We ran hybrid DFT (HSE06) on VMnAl2 (P4/mmm) and found that its density of states N(E) averaged over approximately EF ± 0.2 eV is 0.356 states/eV per atom, its degree of spin polarisation around EF is -44.78 % and its maximum atom-resolved spin moment is 3.779 μB.
We ran PBEsol+DMFT on Pd2CoNiSb8 (P-1) and found that its largest persistent d-electron local moment in the paramagnet is 0.082 μB, its largest instantaneous d-electron local moment is 1.343 μB and its quasiparticle mass enhancement factor m*/mb is 1.078.
When Ga3N2As (R32) is calculated with r2SCAN+rVV10, the VRH shear modulus G is 17.06 GPa, the VRH-averaged elastic modulus E is 44.97 GPa, the elastic modulus C11 is 187.5 GPa, the elastic modulus C12 is 69.76 GPa and the elastic modulus C13 is 10.71 GPa.
When ScNi2Pt2Au (Imm2) (+1.6% (001) biaxial strain) is calculated with r2SCAN+rVV10, the calculated electronic band gap is 0.00 eV.
We ran DFT (r2SCAN) on Ba2Cu4Sn3Bi (P-4m2) (at the lattice parameters of Ba2Pd4Sn3Bi) and found that its density of states N(E) averaged over approximately EF ± 0.2 eV is 0.466 states/eV per atom.
We ran DFT-PBEsol on Co2Ni3Al3 (Amm2) and found that its unit-cell parameter a is 3.732 Å, its b lattice parameter is 7.389 Å, its c is 6.512 Å, its crystal density is 6.934 g/cm^3, its ⟨dNN⟩ is 2.417 Å and its shortest Ni–X distance (X in the first shell) is 2.380 Å.
When V2Fe3Sn3 (Pmmm) (at the lattice parameters of Mn2Fe3Sn3) is calculated with DFT-PBEsol, the density of states N(E) averaged over approximately EF ± 0.2 eV is 1.069 states/eV per atom, the degree of spin polarisation around EF is -5.96 % and the maximum atom-resolved spin moment is 2.057 μB.
We ran DFT (LDA) on Mn4ZnGaN2 (P-6m2) and found that its net magnetization is 1.15 μB/atom.
We ran hybrid DFT (HSE06) on URh2Ge2 (I4/mmm) (+2.4% [100] uniaxial strain, lateral dimensions fixed) and found that its calculated electronic band gap is 0.00 eV. Experiment gives unstrained URh2Ge2 (phase not stated) a band gap of 0 eV (a metal, no gap).
We ran rigid-ion Morse (force field) on Li2O (Pnma) (+1.5% biaxial strain in the (100) plane) and found that its volume per atom is 7.9 Å³/atom. As measured, unstrained Li2O (Fm-3m) has a volume of 8.19 Å³/atom (diffraction).
When SrZnBiF (P4/nmm) (+1.5% biaxial strain in the (001) plane) is calculated with N12, the volume per atom is 22.7 Å³/atom.
We ran DFT (r2SCAN) on cubic thallium manganese chloride and found that its net magnetization is 0.00 μB/atom.